Simulation summary

When CdGe6Te7 in R3 (temperature: 600, bands: hse06, carriers: holes, doping: 19) is calculated with perturbation theory (r2SCAN), the electronic permittivity, as AMSET was given it is 34.5.
When Sr6La3Ga2GeV6O27(20-21) in P-31m is calculated with r²SCAN, the surface energy is 1.10 J/m2.
We ran r2SCAN+rVV10 on NaAcS2 in I4_1/amd and found that its net magnetic moment is 0.00 μB/atom.
We ran r2SCAN's bands fitted to HSE06's (with spin-orbit coupling) on AuInSiTe4 in I-4 (temperature: 900, bands: hse06, carriers: electrons, doping: 19) and found that its band gap of the bands used, in HSE06 with spin-orbit coupling is 1.31 eV.
We ran r2SCAN+rVV10 on AgGaGeSiP4(110) in I-4 (remark: may be polar) and found that its surface energy is 1.00 J/m2.
When NaSr2Y2AsS4 in C2/m (carriers: holes) is calculated with HSE, the hole mass in HSE06, in the lightest direction is 0.29 mₑ, the hole mass in HSE06, in the heaviest direction is 2.39 mₑ, the assured density-of-states mass of the holes in HSE06 is 0.93 mₑ, the complexity factor of the holes in HSE06 is 1.6, the assured complexity factor of the holes in HSE06 is 1.6 and the least vertical distance from the holes' band to the next, near its edge, in HSE06 is 0.88 eV.
When ZnHf2Zr3Ta2O16 in P-1 is calculated with r²SCAN, the density is 8.35 g/cm³ and the energy above competing phases is 44 meV/atom.
We ran r²SCAN on TeO2(001) in Pnma and found that its ionization energy is 6.83 eV.
When K4Sn2Sb2BrCl(11-23) in R3m is calculated with r2SCAN+rVV10 (remark: may be polar), the surface energy is 0.47 J/m2.
We ran r2SCAN+rVV10 on SbSiTe3 in R-3 and found that its calculated least direct gap is 0.72 eV. Experimentally, it has a band gap of 0.6 eV (powder, optical absorption edge).
When SbNOF8 in P1 (NM calculation) is calculated with r2SCAN+rVV10, the formation energy is -1.63 eV/atom.
We ran r2SCAN with independent particles and G0W0's gap, at long wavelengths on Li2Ca7Mg12P12S2 in P3m1 (gap: G0W0, wavelength: 589, thickness: 500) and found that its long-wave refractive index by independent particles is 2.45 and its long-wave birefringence by independent particles is 0.029.
We ran HSE on Al4Si4C7 in R-3m and found that its calculated band gap is 1.64 eV.
We ran strained cells' levels (r2SCAN, without spin-orbit coupling) on CuAgAsP3 in P2_1/c (temperature: 600, bands: hse06, carriers: holes, doping: 19) and found that its holes' deformation potential is 2.2 eV.
When B2 FeCo in Pm-3m is calculated with r²SCAN, the calculated band gap is 0.00 eV. As measured, FeCo (phase not stated) has a band gap of 0 eV (metallic, no gap).
We ran HSE06 (with r2SCAN's spin-orbit coupling added) on LiCu4B10C10N10I5 in P1 (gap: HSE06, wavelength: 589, thickness: 500) and found that its calculated band gap with spin-orbit coupling is 0.80 eV and its calculated excess of the least direct gap over the band gap with spin-orbit coupling is 0.00 eV.
When CuCmO2 in P6_3/mmc (temperature: 300, grain: 50) is calculated with Boltzmann equation in the hybrid HSE06 (remark: without scattering by spins), the mean lattice thermal conductivity at 300 K by the Boltzmann equation in HSE06 is 13.76 W/(m K), the lattice thermal conductivity in its worst direction at 300 K by the Boltzmann equation in HSE06 is 12.86 W/(m K), the ratio of the best direction's lattice thermal conductivity to the worst's at 300 K by the Boltzmann equation in HSE06 is 1.21 and the mean lattice thermal conductivity in HSE06 at 300 K in grains of 50 nm is 4.6 W/(m K).
We ran r²SCAN on Ir2Al3 in I4/mmm and found that its formation energy is -0.84 eV/atom.
When Al2SnSe in I-42d is calculated with HSE, the calculated band gap is 1.58 eV.
When Rh3IrS6 in P-1 (temperature: 900, bands: hse06, carriers: holes, doping: 19) is calculated with AMSET without the carriers' screening of phonons (r2SCAN's bands fitted to HSE06's, with spin-orbit coupling), the mobility of holes at 900 K by AMSET is 65 cm²/(V s), the mobility of holes at 900 K by AMSET along the second-best axis is 52 cm²/(V s), the share of polar phonons in the pure crystal's scattering of holes at 900 K is 78 %, the rate at which polar phonons scatter holes in the pure crystal at 900 K is 19.5 per ps, the mobility with 10¹⁹ holes per cm³ at 900 K by AMSET is 48 cm²/(V s) and the conductivity with 10¹⁹ holes per cm³ at 900 K by AMSET is 77 S/cm.
We ran r2SCAN+rVV10 on TmAgSn in F-43m and found that its density is 9.14 g/cm³, its energy above competing phases is 41 meV/atom and its states at Fermi level is 0.12 per eV per atom.
When Ti2ZnO in P63/mmc is calculated with r2SCAN+rVV10, the net magnetic moment is 0.00 μB/atom.
When LuSc2Ir3 in Cmmm (NM calculation) is calculated with r²SCAN, the density is 13.51 g/cm³, the cohesive energy is 6.69 eV/atom and the states at Fermi level is 0.245 per eV per atom.
We ran r2SCAN+rVV10 on RhPS(010) in Pca2_1 and found that its ionization energy is 5.68 eV.